Within GGA-PBEsol, YMoO4 in C2/c is found to have a longitudinal speed of sound in a polycrystal of 6.721 km/s, a transverse speed of sound in a polycrystal of 3.539 km/s and an elastic Debye temperature of 515.9 K. Within HSE, monoclinic ZrO2 in P2_1/c (-3.6% uniaxial strain along [010], other dimensions held) is found to have a calculated smallest direct gap of 5.740 eV. As measured, unstrained ZrO2 (monoclinic, P21/c) has a smallest direct gap of 5.3 eV (electron energy loss spectroscopy). CsRb2I3 in P-3m1 was studied in GGA-PBEsol, where its formation energy equals -1.66 eV per atom. Within HSE12s+SOC, WTaHf2C4 in Cmmm is found to have a density of states within about 0.2 eV of the Fermi level of 0.254 states/eV per atom.